{"compound": "KSrBO3", "space_group": "P6_3/mmc, No. 194", "method": "r2SCAN", "hole effective mass in the ab plane [m₀]": 1.5, "c-axis hole effective mass [m₀]": 14}
{"compound": "GdDySe2I2", "space_group": "Pmm2, No. 25", "method": "r²SCAN+rVV10", "mh* (∥ b) [m₀]": 0.78, "c-axis hole effective mass [m₀]": 0.98, "mh* along a [m₀]": 1.1}
{"compound": "BaZnF4", "space_group": "I41/a", "method": "r2SCAN", "hole effective mass in the ab plane [m₀]": 9.8, "c-axis hole effective mass [m₀]": 3.7}
{"compound": "Na2MgPuCl8", "space_group": "P2/m", "method": "r²SCAN+rVV10", "hole effective mass mh* at 11° to the [10−1] axis [m₀]": 16, "mh* (∥ b) [m₀]": 17, "hole effective mass mh* at 14° to the [101] axis [m₀]": 25}
{"compound": "C30H14F10", "space_group": "P-1, No. 2", "method": "r²SCAN+rVV10", "hole effective mass mh* at 3° to the [11−1] axis [m₀]": 0.23, "hole effective mass at 19° from the b axis [m₀]": 1.9, "hole effective mass mh* at 21° from [100] [m₀]": 44}
{"compound": "Cs2LiAlP2", "space_group": "Ibam, No. 72", "method": "r²SCAN+rVV10", "mh* along a [m₀]": 1.6, "c-axis hole effective mass [m₀]": 1.9}
{"compound": "Sr2ZnCoO2Se2", "space_group": "P3m1, No. 156", "method": "r2SCAN", "hole effective mass in the ab plane [m₀]": 4.1}
{"compound": "ZnS", "space_group": "P3m1", "method": "r2SCAN", "hole effective mass in the ab plane [m₀]": 0.88, "c-axis hole effective mass [m₀]": 1.5, "experiment": "ZnS (P63mc): hole mass = 0.49 m_e (in the basal plane, top); ZnS (wurtzite, P63mc): hole mass = 1.4 m_e (along c, top valence band (Γ9), approximate)"}
{"compound": "Sr16Mn8O29", "space_group": "P1, No. 1", "method": "r²SCAN+U", "hole effective mass mh* at 20° to the [110] axis [m₀]": 13, "hole mass 20° off the c-axis [m₀]": 16}
{"compound": "CCl3F", "space_group": "Pbca", "method": "r²SCAN+rVV10", "mh* along a [m₀]": 2.6, "mh* (∥ b) [m₀]": 3.0, "c-axis hole effective mass [m₀]": 30}
{"compound": "Ca3V2O7", "space_group": "Cm, No. 8", "method": "r²SCAN+U", "hole mass 44° off the c-axis [m₀]": 2.6, "mh at 44° to the (100) plane normal [m₀]": 27}
{"compound": "LaY2In3Te6", "space_group": "C2/m, No. 12", "method": "r²SCAN+rVV10", "out-of-plane hole effective mass (⊥ ab) [m₀]": 0.15, "mh* along a [m₀]": 0.21, "mh* (∥ b) [m₀]": 0.21}
{"compound": "Na2GaCrF8", "space_group": "Cmmm, No. 65", "method": "r²SCAN+U", "mh* along a [m₀]": 31}
{"compound": "RbCl5", "space_group": "Cm, No. 8", "method": "r²SCAN+rVV10", "mh* along a [m₀]": 1.5, "mh* (∥ b) [m₀]": 2.4, "out-of-plane hole effective mass (⊥ ab) [m₀]": 11}
{"compound": "BaYAgTe3", "space_group": "Cmcm, No. 63", "method": "r²SCAN+rVV10", "mh* along a [m₀]": 0.27, "c-axis hole effective mass [m₀]": 0.63, "mh* (∥ b) [m₀]": 0.77}
{"compound": "Pb2YTaO6", "space_group": "C2/m, No. 12", "method": "r2SCAN", "mh* (∥ b) [m₀]": 0.79, "mh* along a [m₀]": 0.98, "out-of-plane hole effective mass (⊥ ab) [m₀]": 1.0}
{"compound": "Li4Sm3HoSe8", "space_group": "R-3m, No. 166", "method": "r2SCAN", "hole effective mass in the ab plane [m₀]": 1.9, "c-axis hole effective mass [m₀]": 0.34}
{"compound": "Sr2AgNpS5", "space_group": "Cmc21", "method": "r2SCAN", "c-axis hole effective mass [m₀]": 1.5, "mh* along a [m₀]": 2.8, "mh* (∥ b) [m₀]": 24}
{"compound": "Na3LiU3S8", "space_group": "R-3m, No. 166", "method": "r2SCAN", "hole effective mass in the ab plane [m₀]": 4.0}
{"compound": "W2O2(PO4)(P2O7)", "space_group": "P-1, No. 2", "method": "r²SCAN+U", "mh* along a [m₀]": 1.7}
{"compound": "Mn2HfF8", "space_group": "C2/m", "method": "r²SCAN+U", "mh* (∥ b) [m₀]": 38, "hole effective mass mh* at 7° to the [10−1] axis [m₀]": 41}
{"compound": "Rb2NbBr2Cl4", "space_group": "I4/mmm, No. 139", "method": "r²SCAN+rVV10", "hole effective mass in the ab plane [m₀]": 2.2, "c-axis hole effective mass [m₀]": 1.4}
{"compound": "ZrSn2Se4", "space_group": "Pbam, No. 55", "method": "r²SCAN+rVV10", "mh* along a [m₀]": 0.31, "c-axis hole effective mass [m₀]": 0.77, "mh* (∥ b) [m₀]": 1.0}
{"compound": "RbMnScF6", "space_group": "P312, No. 149", "method": "r²SCAN+U", "hole effective mass in the ab plane [m₀]": 22}